[DFT-PBE] FeAg in R3̄m, +1.6% biaxial strain in (101̄0), no Poisson relaxation: mean nearest-neighbour (NN) spacing = 2.759 angstrom, d_min(Fe–first shell) = 2.759 angstrom, longest center-to-vertex distance in the Fe coordination polyhedron = 2.846 angstrom
[DFT-PBEsol] GeSb₂Te₄ in I4̄m2, at p = 1.5 GPa: change in cell volume = -2.938 %
[DFT-PBEsol] CuInSe2 in P3m1, +2% biaxial strain in the (0001) plane (remark: without LO-TO splitting): highest phonon wavenumber at q = 0 (without LO–TO splitting) = 220 1/cm; vs experiment: unstrained CuInSe2 (I-42d): highest zone-centre phonon 212 cm⁻¹ (unpolarised far-infrared reflectivity)
[DFT-r2SCAN] YScInN3 in C2/m: calculated direct band gap = 1.907 eV
[r2SCAN+rVV10] SnHfS₄ in P3̄m1: ΔEf = -1.23 eV atom⁻¹
[DFT-PBEsol] Cd₃ZnTe₂Se₂ in Cmm2: average electron effective mass = 0.04 mₑ
[DFT-PBE] K₂Cd₂Cl₃I₃ in P4̄m2: V/N = 38.7 Å³ per atom
[DFT-PBE] Au₃Cu₂Ag₃ in P4̄m2: a = 4.040 angstrom, length of lattice vector c = 8.080 angstrom, mass density = 13.12 g/cm^3, mean nearest-neighbour (NN) spacing = 2.851 angstrom, d_min(Cu–first shell) = 2.848 angstrom, longest center-to-vertex distance in the Cu coordination polyhedron = 2.865 angstrom
[DFT-PBE] L10 NiZn in P4/mmm: lowest Γ-point phonon frequency excluding acoustic modes (imaginary reported as negative) = 206.2 1/cm
[DFT-PBE] GeSi2O6 in C2, -1% uniaxial strain along [001] (remark: without LO-TO splitting): highest phonon wavenumber at q = 0 (without LO–TO splitting) = 1083 1/cm
[MACE-MPA-0 (machine-learned potential)] ScTaIr6B in F-43m: V/N = 14.3 Å³ per atom
[PBE+D3(BJ)] CoNiO₄ in R3̄m, uniaxial [112̄0] strain of -3%: a = 2.809 angstrom, length of lattice vector c = 26.91 angstrom, mass density = 5.020 g/cm^3, mean nearest-neighbour (NN) spacing = 1.861 angstrom, d_min(Co–first shell) = 1.859 angstrom, longest center-to-vertex distance in the Co coordination polyhedron = 1.880 angstrom